With EAM (force field), we obtain for Ni3Al4 (space group C2/m) (-2.4% uniaxial strain along [100], other dimensions held) a strain energy per atom of 5.159 meV atom⁻¹ and a σ_uniaxial (tensile > 0) of -4.886 GPa.
Calculations on WO3 (tungstic oxide) (space group Pbca, no. 61) with RPBE (remark: doubtful: it includes the strain energy of another functional's geometry) yield a ΔE_f of -2.02 eV atom⁻¹. Measurements on WO3 (P21/c) find a formation enthalpy of -201.45 kcal/mol (298 K, yellow form).
With PET-OMat-S (machine-learned potential), we obtain for NiMo (space group P4/mmm, no. 123) a G_VRH of 89.38 GPa, an aggregate Young's modulus Y (VRH) of 237.3 GPa, a C11 of 403.1 GPa, a C12 of 102.2 GPa, a C13 of 194.8 GPa and a C33 of 275.1 GPa.
Calculations on PbZnTe2 (space group P3m1, no. 156) with rev-vdW-DF2 yield a calculated minimum direct band gap of 0.889 eV.
With LDA, we obtain for cinnabar (mercuric sulfide) an average volume per atom of 21.9 Å³ per atom. In experiments on it, the volume is 23.55 Å³/atom (diffraction).
Calculations on Ta2TiIrO8 (space group Imm2, no. 44) with GGA-PBE yield a density of states within about 0.4 eV of the Fermi energy of 0.200 states/eV per atom.
Calculations on Cu2FeSnS4 (copper iron tin sulfide) (space group Fmm2, no. 42) ([100] axis strained by +1.5%, remaining dimensions unchanged) with GGA-PBEsol yield a mean nearest-neighbour distance of 2.290 angstrom, a shortest Fe–neighbor distance in the first coordination shell of 2.253 angstrom and a longest Fe bond length in the first coordination shell of 2.257 angstrom.
Calculations on beta-K2Hg3Ge2S8 with PBE0@PBE yield a calculated E_gap of 3.14 eV. Experimentally, it has a band gap of 2.7 eV.
Calculations on Co2Ir (space group I4/mmm, no. 139) with GGA-PBE (remark: not the ground state) yield a (ρλ)_avg over directions of 4.765 10⁻¹⁶ Ω m², a bulk resistivity × MFP, basal plane of 4.508 10⁻¹⁶ Ω m² and a ρλ along the c-axis of 5.380 10⁻¹⁶ Ω m².
With GGA-PBEsol, we obtain for Cd2HgS3 (space group P3m1) an electron band mass of 0.05 mₑ.
Calculations on Sr2Gd2Pd5P5 (space group Cmcm, no. 63) with PBE+U yield a ΔE_f of -1.03 eV atom⁻¹.
With r²SCAN, we obtain for Sn2CdZnO4 (space group Cm, no. 8) an average volume per atom of 17.5 Å³ per atom.